Simulation summary

- Ga$_2$O$_3$ [Cmc2$_1$]: r2SCAN meta-GGA net spin moment 0.00 μB/atom
- Cs$_3$InSb$_2$ [Pnma]: r2SCAN+rVV10 net spin moment 0.00 μB/atom
- AgZn2GaSe4 [I-4], carriers: electrons: a thermal average over PBEsol's bands (fitted to HSE06's) conduction-band conductivity mass m*$_σ$ based on HSE06 band energies 0.135 m₀
- Ca$_7$Li$_2$S$_{14}$Si$_4$Sr$_4$ [P$\bar{3}$m1]: r2SCAN+rVV10 shear elastic modulus 37 GPa, tensile modulus 92 GPa
- As$_4$CdGa$_4$S [R3m]: r2SCAN meta-GGA mass density 5.17 g/cm3, decomposition energy ΔE$_d$ (compound minus competing phases) 7 meV atom⁻¹, crystal binding energy relative to isolated atoms 3.20 eV atom⁻¹
- KO$_2$V [C2/m]: r2SCAN+U mean atomic volume 12.4 Å^3/atom
- Ga$_2$S$_3$ [Cmc2$_1$]: r2SCAN meta-GGA bulk modulus B$_0$ 34 GPa [observed: Ga2S3 (Cc): bulk modulus = 47 GPa (powder, high-pressure X-ray diffraction)]
- Co$_{13}$Ti$_{16}$ [I$\bar{4}$3m]: r2SCAN meta-GGA largest atomic magnetic moment 1.44 μ_B, μ$_{0M}$ 0.00 T, magnitude of the spin polarisation of the Fermi-level density of states 0.00 %, ferromagnetic stabilization energy relative to the lowest competing magnetic order -5 meV per magnetic atom
- YPtH [Cmcm]: r2SCAN meta-GGA mass density 10.44 g/cm3, decomposition energy ΔE$_d$ (compound minus competing phases) 94 meV atom⁻¹, crystal binding energy relative to isolated atoms 4.97 eV atom⁻¹, electronic density of states at the Fermi level N(E$_F$) 0.16 per eV per atom
- Bi$_2$CCa$_6$ [Fm$\bar{3}$m], temperature: 300: Boltzmann equation in PBEsol phonon ⟨Γ/ω⟩ at 300 K (PBEsol, BTE) 2.39 %, ratio of off-diagonal to total phonon thermal conductivity at 300 K in a PBEsol BTE calculation 6.82 %
- Al$_6$Ca$_2$Cu$_3$Zn$_8$ [Cmcm]: r2SCAN meta-GGA E$_{form}$ -0.27 eV atom⁻¹
- Cu$_{64}$O [Amm2]: r2SCAN meta-GGA net spin moment 0.00 μB/atom
- K$_3$O$_4$V [P2$_1$3]: r2SCAN+rVV10 E$_{form}$ -2.39 eV atom⁻¹
- ordered BaSb$_{1.5}$As$_{0.5}$ [Pm]: Meep, on r2SCAN wire-grid PER at 365 nm 31.2 dB, wire-grid transmission for the passed polarisation at 365 nm 65 %
- NaGaTe2 [Pna21]: r2SCAN, of the electrons alone, at long wavelengths optical anisotropy Δn 0.029, refr. index 2.450
- Nd4O5Se [P-3m1]: r2SCAN+rVV10 bulk modulus B$_0$ 125 GPa
- Co$_4$HfMg [F$\bar{4}$3m]: r2SCAN meta-GGA net spin moment 0.90 μB/atom
- CsO$_2$Y [R$\bar{3}$m]: r2SCAN+rVV10 mean atomic volume 18.2 Å^3/atom
- LuO$_4$Ta [P2/c]: HSE06 hybrid DFT (remark: without LO-TO splitting) maximum zone-center phonon frequency (no LO-TO splitting) 832 cm-1
- Mn$_3$Te [Cmcm]: r2SCAN meta-GGA (remark: the magnetic order is undecided) largest atomic magnetic moment 4.25 μ_B, μ$_{0M}$ 0.45 T, magnitude of the spin polarisation of the Fermi-level density of states 41 %, ferromagnetic stabilization energy relative to the lowest competing magnetic order -106 meV per magnetic atom
- Al$_4$GeSSe$_3$ [P1]: r2SCAN+rVV10 mean atomic volume 23.6 Å^3/atom
- MoVW(12$\bar{3}$1) [P3m1]: r2SCAN meta-GGA specific surface energy 3.43 J/m^2
- BaInNb$_2$O$_6$ [Fm$\bar{3}$m], wavelength: 633, thickness: 10: r2SCAN meta-GGA a* (CIE 1976 L*a*b*) -17, CIELAB yellow-blue coordinate b* 3, C*$_{ab}$ 17, solar absorptance of a flat surface 65 %, daylight transmittance at a film thickness of 10 nm 83 %, hyperbolic window width ΔE 0.00 eV
- AsCdIn$_3$Se$_4$ [R3m]: an optimally tuned hybrid with spin-orbit coupling computed electronic band gap 1.96 eV